| compound | space group | system | method | remark | valence band maximum below the vacuum level [eV] | measured |
|---|---|---|---|---|---|---|
| epsilon-InSe | - | freestanding sheet, 3L | optB88-vdW | - | 5.79 | - |
| HfSiO4 | P-421m | (100) surface, 9.0 Å film | PBE | - | 7.34 | - |
| ordered In$_{0.5}$Ga$_{0.5}$P$_{0.5}$As$_{0.5}$ | Pmn2$_{1}$ | (100) surface, film thickness 6.2 Å | PBE | - | 5.17 | - |
| Zn$_{5}$HgTe$_{6}$ | Cm | (010) surface, film thickness 19.5 Å | HSE06@PBE | - | 5.49 | - |
| SnGeSeTe | R3m | (11-20) surface, 8.4 Å film | PBEsol | - | 4.67 | - |
| rhombohedral sodium bismuth fluoride (NaBiF4) | R-3m | (11-20) surface, 4.0 Å thick layer | r2SCAN | - | 7.04 | - |
| 2H-SnS2 | P-3m1 | sheet, 3 layers | r2SCAN+D3(BJ) | - | 6.99 | SnS2 (P-3m1): ionisation energy = 6.44 eV (single crystal, 300 K, slight surface contamination, possible band bending, XPS) |
| BiSbI$_{6}$ | R3 | freestanding sheet, 3L | PBE+D3 | - | 6.11 | - |
| rutile TiO2 | P42/mnm | (110) surface, 12.9 Å film | PBEsol | - | 7.25 | ionisation energy = 8.2 eV ((110) face) |
| VTaO$_{5}$ | P2$_{1}$/m | (010) surface, film thickness 9.3 Å | PBEsol | - | 6.37 | - |
| HfO2 | Pca21 | (100) surface, 7.8 Å film | LDA | - | 7.41 | - |
| WMoS3Te | Pm | sheet, 2 layers | LDA | doubtful | 6.06 | - |